Simulation summary

Formula, Symmetry, System, Method, Remark, Incompressibility [GPa], experiment
TiCaO₃, Pm-3m, -, DFT (PBE), -, 177, "TiCaO3 (GdFeO3-type perovskite, Pnma): bulk modulus 171 GPa (isothermal, from high-pressure compression)"
NbBi, I41md, -, PET-MAD-S 1.6 (machine-learned potential), -, 121, -
rock-salt MgSe, Fm-3m, -, DFT (PBEsol), -, 65, "bulk modulus 62.8 GPa (powder, energy-dispersive X-ray diffraction under pressure)"
ordered InP₀.₅As₀.₅, P-4m2, -, PBE+D4, -, 60, -
Cd4SeSTe2, Pm, -, PET-OMat-S (machine-learned potential), -, 40, -
wurtzite CdTe, P63mc, -, DFT-LDA, -, 46, CdTe (4-coordinated): bulk modulus 42 GPa
Pb₃La, Pm-3m, -, CHGNet 0.3.0 (machine-learned potential), -, 45, -
MgGeN2, P3m1, on the lattice of MgSiN2, SevenNet-l3i5 (machine-learned potential), -, 192, -
MoW₆, Fmmm, -, EAM (force field), -, 305, -
InGaP2, P3m1, -, PET-OMat-S (machine-learned potential), -, 66, -
VIrO₄, P-42₁m, -, SevenNet-l3i5 (machine-learned potential), doubtful: it relaxed to a cell whose proportions differ from the given one's by over 8%, 215, -
GaAlIn₃N₅, Cm, -, MACE-MPA-0 (machine-learned potential), -, 125, -